Within rSCAN, Mg2AsI (space group R3m) is found to have a calculated minimum direct energy gap of 1.289 eV.
A 2D sheet of tin disulfide (uniaxial ε = -1.6% along the shortest lattice translation) was studied in HSE06@PBE, where its calculated minimum direct energy gap equals 2.633 eV.
Ba2TiSnO6 (space group Fm-3m) (on the lattice of Ba2ZrSnO6) was studied in DFT-HSE06, where its calculated minimum direct energy gap equals 3.799 eV.
MoW3S8 (space group Pmm2) was studied in GFN1-xTB (tight binding), where its calculated minimum direct energy gap equals 1.599 eV. As measured, Mo0.25W0.75S2 (alloy, P63/mmc) has a band gap of 2.27 eV (1 layer, 300 K, scanning tunnelling spectroscopy).
ScB5N6 (space group R32) (external pressure of 1.5 GPa) was studied in DFT-HSE06, where its calculated minimum direct energy gap equals 3.943 eV.
GaScO3 (space group Cm) ((010) biaxial strain, ε = -0.8%) was studied in DFT-PBE, where its calculated minimum direct energy gap equals 2.895 eV.
Within PBE+D2, a sheet of Al6Se5S is found to have a calculated minimum direct energy gap of 2.074 eV.
AlGa3O6 (space group Cm) ((100) biaxial strain, ε = +0.5%) was studied in GLLB-SC, where its calculated minimum direct energy gap equals 4.766 eV. Experimentally, Al0.5Ga1.5O3 (alloy, monoclinic beta, C2/m) has a band gap of 5.15 eV (film, XPS energy loss onset).
wurtzite InN (space group P63mc) was studied in DFT-r2SCAN (remark: doubtful: the gap is so narrow that the bands may be crossed or inverted), where its calculated minimum direct energy gap equals 0.064 eV. When InN (P63mc) is measured, the band gap is 0.7 eV (approximate).
boron nitride (space group P-6m2) (external pressure of 8 GPa) was studied in vdW-DF-cx, where its calculated minimum direct energy gap equals 4.156 eV. When BN (hexagonal layered, P63/mmc) is measured, the smallest direct gap is 6.36 eV (film, 300 K, photocurrent excitation spectroscopy).
Within HSE06@PBE, Bi2Sb2SeTe5 (space group Cm) is found to have a calculated minimum direct energy gap of 0.332 eV.
chalcopyrite copper gallium diselenide was studied in DFT-HSE06, where its calculated minimum direct energy gap equals 1.306 eV. Experiment gives it a band gap of 1.68 eV (chalcopyrite).
Within HSE06@PBE, a 2D sheet of SnGeSeTe (uniaxial strain of -1.6% in the sheet plane, transverse to the shortest primitive vector) is found to have a calculated minimum direct energy gap of 0.956 eV.
Within DFT-HSE06, ScAlO3 perovskite (space group Pnma) (+1.5% biaxial strain in the (010) plane) is found to have a calculated minimum direct energy gap of 6.572 eV.
Within DFT-HSE06, 2H-LiNbS2 (space group P63/mmc) (-2.4% uniaxial strain along [11-20]) is found to have a calculated minimum direct energy gap of 2.197 eV.
Within DFT-PBEsol, silicon carbide (space group P6_3mc) (ε_biax = +1% in the (0001) plane, all other strains zero) is found to have a calculated minimum direct energy gap of 2.962 eV. In the lab, unstrained SiC (3C, F-43m) shows a smallest direct gap of 6.0 eV (298 K).
InScY2N4 (space group I-4m2) was studied in DFT-r2SCAN, where its calculated minimum direct energy gap equals 1.233 eV.
Ga2BiScO6 (space group R3) (lattice fixed to that of YBiGa2O6) was studied in BLYP, where its calculated minimum direct energy gap equals 2.619 eV.
AgLaO2 (space group P-6m2) ((0001) biaxial strain, ε = -1.5%) was studied in DFT-r2SCAN (remark: doubtful: the gap is so narrow that the bands may be crossed or inverted), where its calculated minimum direct energy gap equals 0.458 eV.
cubic strontium titanate (space group Pm-3m) was studied in optB88-vdW, where its calculated minimum direct energy gap equals 2.213 eV. In experiments on it, the smallest direct gap is 3.77 eV (cubic perovskite, single crystal, 300 K, spectroscopic ellipsometry).
Within DFT (LDA), CaF2 (space group Fm-3m) is found to have a calculated minimum direct energy gap of 7.653 eV. Measurements on CaF2 (Fm-3m) find a smallest direct gap of 11.7 eV (fluorite, single crystal, Γ15-Γ1 interband transition, above exciton peak, reflection spectra).
Within GLLB-SC, W4Se5Te3 (space group P3m1) ((0001) biaxial strain, ε = -1.2%) is found to have a calculated minimum direct energy gap of 1.371 eV.
PtSnS4 (space group C2/m) ([001] axis strained uniaxially by -1.5%) was studied in rev-vdW-DF2, where its calculated minimum direct energy gap equals 1.397 eV.
scandium oxide (space group R-3c) ([0001] axis strained uniaxially by +2%) was studied in DFT-PBE, where its calculated minimum direct energy gap equals 4.295 eV. In the lab, unstrained Sc2O3 (Ia-3) shows a band gap of 5.9 eV (single crystal).